Computed values

Task: estimate the DFT (r2SCAN) result for Cu₂O₃ in Fdd2.
Answer: Debye temperature (elastic) 470.4 K

Q: What does WC give for BaYIn₂ in P4/mmm?
A: The density of states within about 0.2 eV of the Fermi energy is 0.718 states/eV per atom and the average Fermi velocity is 4.218 10⁵ m/s.

Q: What does DFT (r2SCAN) give for Ba₃Sb₂O₈ in R-3m (-2.4% biaxial strain in the (0001) plane)?
A: The V/N is 17 Å³ per atom.

Q: What does hybrid DFT (HSE06) give for Rb₂TiBr₄I₂ in C2/m (remark: doubtful)?
A: The conduction-band effective mass is 2.07 m_0.

Experiment gives HfN (Fm-3m) a volume of 11.53 Å³/atom (diffraction).
Task: estimate the DFT-LDA result for rock-salt HfN in Fm-3m.
Answer: V/N 11 Å³ per atom

Q: What does DFT-LDA give for GaAl₅N₅As in R3?
A: The hole effective mass (harmonic mean over directions) is 0.748 m_0.

Task: estimate the DFT (PBEsol) result for In₃Li in Pm-3m.
Answer: orientationally averaged unscreened plasma frequency 8.840 eV and (ρλ)_avg over directions 8.457 10⁻¹⁶ Ω m²

Task: estimate the TM result for La2Pt4ZnAg3 in C222.
Answer: density of states within about 0.2 eV of the Fermi energy 0.386 states/eV per atom

Task: estimate the TASK result for In₂AlGa₃As₄P₂ in Cm.
Answer: theoretical band-gap energy 1.2 eV

Task: estimate the PET-OMAD-S (machine-learned potential) result for Rb₂MgZnSTe₂ in Cm.
Answer: V/N 32 Å³ per atom

Q: What does DFT (PBEsol) give for MgCrO4 in P21/c?
A: The incompressibility is 9 GPa.

Q: What does PET-OMAD-S (machine-learned potential) give for NaSbN₂ in R-3m (remark: without LO-TO splitting)?
A: The top zone-centre optical mode is 561 1/cm.